Simulation summary

crystal & space group & system & theory & remark & result & measured \\
\hline
ordered AlP$_{0.25}$As$_{0.375}$Sb$_{0.375}$ & #156 & - & r2SCAN & doubtful: it includes the strain energy of another functional's geometry & formation energy -0.5 eV/atom & - \\
cubic ZrSrO$_3$ & - & - & HSE06 & - & theoretical band gap 4.9 eV & - \\
SnSi$_5$Ge$_6$ & #156 & under biaxial strain of -1.5% in the (0001) plane & PBE & - & theoretical band gap 0.0 eV & - \\
TiVGe2Si2 & F222 & - & PET-OMAD-S (machine-learned potential) & - & formation energy -0.5 eV/atom & - \\
Li$_3$PS$_4$ & #121 & under uniaxial strain of -2% in the [110] direction & PET-OMat-S (machine-learned potential) & without LO-TO splitting & highest zone-center phonon frequency 522 cm-1 & - \\
Ta$_2$ScLuO$_8$ & #3 & under uniaxial strain of +0.75% in the [001] direction & PBE & - & hole mass (harmonic mean over directions) 2.323 m_e; energy relative to the unstrained cell 0.384 meV/atom; uniaxial stress, positive in tension 1.498 GPa & - \\
CaSnO3 & R-3 & at 9 GPa & PET-MAD-S 1.6 (machine-learned potential) & - & volume 13 Å³/atom & CaSnO3 (R-3) at ambient pressure: volume 13.29 Å³/atom (diffraction) \\
Rh$_6$ScC$_2$Se$_2$ & #6 & - & rSCAN & doubtful: it includes the strain energy of another functional's geometry & formation energy -0.2 eV/atom & - \\
SnRuSr$_2$O$_6$ & #87 & under uniaxial strain of +2.4% in the [100] direction, other dimensions fixed & PBE & not the ground state & mean distance to the nearest neighbour 2.144 Å; shortest distance from O to its first shell of neighbours 1.975 Å; longest distance from O to its first shell of neighbours 2.122 Å & - \\
Fe$_2$Ni & #225 & - & PET-OMat-S (machine-learned potential) & - & volume 14 Å³/atom & - \\
GaY2BN4 & P3m1 & - & PBE & - & theoretical band gap 0.8 eV & - \\
Sr2ZrPbO6 & P4/mmm & - & MACE-MPA-0 (machine-learned potential) & - & volume 15 Å³/atom & - \\
LiOH & P4/nmm & -1.5% uniaxial strain along [100] & HSE06@PBE & - & theoretical band gap 6.2 eV & - \\
SnSi$_2$O$_6$ & #21 & - & PET-OMAD-S (machine-learned potential) & - & volume 16 Å³/atom & - \\
B1 GeC & - & under biaxial strain of -1.5% in the (001) plane & PET-OMat-S (machine-learned potential) & - & volume 10 Å³/atom & - \\
zinc-blende CuCl & #216 & - & MACE-MPA-0 (machine-learned potential) & - & bulk modulus 37 GPa & bulk modulus 39.33 GPa (zincblende, single crystal, adiabatic, ultrasonic pulse) \\